L12 Fe3Ge, -1.6% equibiaxial strain in (001)
functional: LAK
mean density of states in a window of roughly ±0.2 eV centred on EF: 0.337 states/eV per atom
mean Fermi velocity ⟨vF⟩: 6.105 10⁵ m/s
spin polarisation of the electronic states near the Fermi level: 0.30 %
highest spin magnetic moment among all atomic sites: 2.795 μB
lab value: unstrained Fe3Ge (Pm-3m): ordered moment = 2.2 μB (for Fe, by magnetisation measurements)

TiNi4Ge3 (Im-3m, cubic)
functional: HSE06
mean density of states in a window of roughly ±0.2 eV centred on EF: 0.501 states/eV per atom

SnGa2Sr3Si (Imm2, orthorhombic)
functional: PBEsol
mean density of states in a window of roughly ±0.2 eV centred on EF: 0.310 states/eV per atom
polycrystalline shear modulus in the Voigt-Reuss-Hill approximation: 30.72 GPa
VRH Young's modulus: 74.51 GPa
Voigt-Reuss-Hill Poisson ratio ν_VRH: 0.213
polycrystalline longitudinal elastic wave velocity vl: 4.257 km/s
isotropic aggregate VS: 2.571 km/s

L12 Pd3Fe, at 2.5 GPa
functional: r²SCAN+rVV10
mean density of states in a window of roughly ±0.2 eV centred on EF: 0.601 states/eV per atom
mean Fermi velocity ⟨vF⟩: 3.951 10⁵ m/s
spin polarisation of the electronic states near the Fermi level: -47.14 %
highest spin magnetic moment among all atomic sites: 3.488 μB
lab value: Pd3Fe (Cu3Au type, Pm-3m) at ambient pressure: ordered moment = 2.73 μB (for Fe, 300 K, neutron diffraction and magnetization)

InZn2N (P6_3/mmc, hexagonal)
functional: PBEsol
mean density of states in a window of roughly ±0.2 eV centred on EF: 0.377 states/eV per atom

NaSe (Immm)
functional: r2SCAN
mean density of states in a window of roughly ±0.2 eV centred on EF: 0.323 states/eV per atom
mean Fermi velocity ⟨vF⟩: 6.707 10⁵ m/s

ordered Hf0.5Ti0.5IrAuGa (P-4m2, tetragonal)
functional: HSE06
mean density of states in a window of roughly ±0.2 eV centred on EF: 0.358 states/eV per atom

WNb2C2 (R3m, rhombohedral)
functional: PBEsol
mean density of states in a window of roughly ±0.2 eV centred on EF: 0.509 states/eV per atom
polycrystalline shear modulus in the Voigt-Reuss-Hill approximation: 151.8 GPa
VRH Young's modulus: 388.4 GPa
c11: 506.9 GPa
c12: 148.3 GPa
c13: 210.8 GPa

Ga2Ag2LaSr (P-3m1, trigonal)
functional: r²SCAN+SOC
mean density of states in a window of roughly ±0.2 eV centred on EF: 0.862 states/eV per atom

Lu2TeS (R3m)
functional: PBEsol
mean density of states in a window of roughly ±0.2 eV centred on EF: 0.152 states/eV per atom
mean Fermi velocity ⟨vF⟩: 3.684 10⁵ m/s

Fe7Pd (R-3m)
functional: SCAN+rVV10
mean density of states in a window of roughly ±0.2 eV centred on EF: 0.493 states/eV per atom
spin polarisation of the electronic states near the Fermi level: -49.41 %
highest spin magnetic moment among all atomic sites: 2.963 μB

NaFeSe2 (I-4m2)
functional: LDA+SOC
remark: not the ground state
mean density of states in a window of roughly ±0.2 eV centred on EF: 0.875 states/eV per atom
highest spin magnetic moment among all atomic sites: 0.390 μB
max. abs. orbital moment on a single atom: 0.019 μB